DFT results

Within r2SCAN, TiCrAs in P-62m is found to have a calculated density of 6.48 g/cm³, an energy above the convex hull of competing phases of 82 meV/atom, a cohesive energy (E_coh) of 4.31 eV atom⁻¹ and a DOS at the Fermi level of 0.68 per eV per atom.
HoFe₂Si₂ in I4/mmm was studied in r2SCAN, where its K0 equals 132 GPa.
coesite (SiO₂) was studied in first-order quasi-harmonic phonons in HSE06 (with r2SCAN's k-mesh correction), where its HSE06 volume at 300 K including vibrational effects equals 11.65 A^3/atom and its HSE06 share of the thermal expansion from γ > 0 modes offset by γ < 0 modes at 300 K equals 96 %. Experimentally, it has a volume of 11.38 Å³/atom (diffraction).
Within r2SCAN+rVV10, Zr₃Tc₂In in P3̄m1 is found to have a cell volume per atom of 18.9 A^3/atom.
Y₂NiSi in P2₁/m was studied in r2SCAN, where its magnetization M equals 0.00 μ_B/atom.
Within r2SCAN, the Zr₂Pt(321) surface in I4/mcm is found to have a specific surface energy of 1.97 J/m^2.
Within r2SCAN, MnRuAs₂ in Pmn2₁ is found to have a maximum local magnetic moment of 3.39 Bohr magnetons, a saturation magnetic polarisation Js of 0.59 T, an absolute spin polarisation at the Fermi level of 68 % and an energy of the lowest non-ferromagnetic order relative to the ferromagnetic state of 98 meV per magnetic atom.
the Mg₃Pt₅(111) surface in Cmmm was studied in r2SCAN+rVV10, where its vacuum work function equals 4.28 eV.
A neutral oxygen vacancy in Li₃Ni₄SbO₈ in C2/m (O-rich conditions) was studied in r2SCAN+U, where its defect formation enthalpy ΔHf equals 3.91 eV.
Within HSE06, MgHgO₂ in R3̄m is found to have a theoretical band gap Eg of 3.19 eV.
Pd2Zn in Pnma was studied in r2SCAN, where its magnetization M equals 0.00 μ_B/atom.
Within r2SCAN, the Ho₅ZnIn₄(111) surface in P4/mmm is found to have a specific surface energy of 1.08 J/m^2.
the Sr₂SiS₄(011) surface in P2₁/m was studied in r2SCAN+rVV10, where its specific surface energy equals 0.45 J/m^2.
Within an optimally tuned hybrid (PBE-based), Au₂SbS₂ in C2/m is found to have a short-range HFX fraction αSR (tuned) of 30.8 % and a spatial spread of the Wannier orbital on which the hybrid functional is tuned of 1.31 Å².
Cr₅O₁₂ in Pbcn was studied in a learned potential, on slabs that it relaxed and DFT didn't, where its Wulff-averaged surface energy from slabs optimized by a machine learning interatomic potential without DFT relaxation equals 0.85 J/m^2, its area fraction of the dominant facet family in the Wulff shape (MLIP-relaxed slabs, no DFT relaxation) equals 21 %, its equilibrium crystal shape (ECS) flatness (slabs relaxed by ML potential, not DFT) equals 1.05, its elongation of the Wulff polyhedron based on surface slabs relaxed by a machine-learned force field instead of DFT equals 1.15 and its equilibrium morphology sphericity (slabs optimised by ML potential, not by DFT) equals 0.95.
Within r2SCAN+rVV10, YAgW₂O₈ in C2/m is found to have a cell volume per atom of 12.5 A^3/atom.
Ti₁₅RuS₃₂ in R3̄m was studied in r2SCANh, where its formation enthalpy equals -1.44 eV atom⁻¹.
Within r2SCAN, against HSE06's band edges, a hydrogen interstitial in AgTaP₂O₆(P₂O₇) in P2₁2₁2₁ is found to have a donor transition level below the conduction band minimum of 1.30 eV, a deepest defect level measured from the nearest band edge of 1.30 eV and a formation energy of H_i⁺ at the VBM relative to H₂ gas of -1.26 eV.
Within r2SCAN, Sc12Cu5Sn in Immm is found to have a formation enthalpy of -0.26 eV atom⁻¹.
Within r2SCAN, Sr₂Ca(PO₄)₂ in R3̄m is found to have a formation enthalpy of -3.15 eV atom⁻¹.
The (201) surface of Ca2SiB2O7 in P-421m was studied in r2SCAN, where its specific surface energy equals 0.88 J/m^2.
the Cu₂HgSiTe₂Se₂(001) surface in Fmm2 was studied in r2SCAN+rVV10 (remark: may be polar), where its specific surface energy equals 0.83 J/m^2.
MgSb₄Se₇ in C2/m (start: r²SCAN) was studied in G0W0@r2SCAN, where its lowest direct Eg^QP (G0W0 from r2SCAN) equals 0.78 eV and its direct QP gap minus fundamental QP gap (G_0W_0 from r2SCAN) equals 0.00 eV.
Within r2SCAN, the La₃Sn₄(114) surface in Cmcm is found to have a vacuum work function of 3.47 eV.
alpha-SrSiO₃ was studied in HSEsol, where its theoretical band gap Eg equals 6.42 eV.
Mg₃N₂ in Ia3̄ was studied in DD-RSH-CAM, where its theoretical excess of the smallest direct bandgap over the fundamental bandgap at the DD-RSH-CAM level equals 0.00 eV.
Within r2SCAN+rVV10, NaCuTe in P6₃/mmc is found to have a magnetization M of 0.00 μ_B/atom.
CaLa₃Te₄ in Cmmm was studied in r2SCAN+rVV10, where its elongation of the Wulff shape equals 1.05, its flatness of the equilibrium crystal shape equals 1.007, its area-averaged γ of the equilibrium crystal shape (ECS) equals 0.56 J/m^2, its formation energy of a 5-nanometer particle equals -1.666 eV atom⁻¹ and its sphericity of the Wulff shape equals 0.81.
Interstitial As in Nb3C in Pmmn was studied in r2SCAN, where its partial atomic volume of a single added As atom equals 22.3 Å³ and its Δμ_tot of the cell upon incorporation of a single As atom equals 0.00 Bohr magnetons.
Within r2SCAN, PdCu₇ in Fm3̄m is found to have a formation enthalpy of -0.04 eV atom⁻¹.
BaNpO₄(OH)·H₂O in P1̄ was studied in r2SCAN+rVV10, where its magnetization M equals 0.00 μ_B/atom.
Y₃Pd(PO₄)₄ in P1 was studied in r2SCAN, where its formation enthalpy equals -2.78 eV atom⁻¹.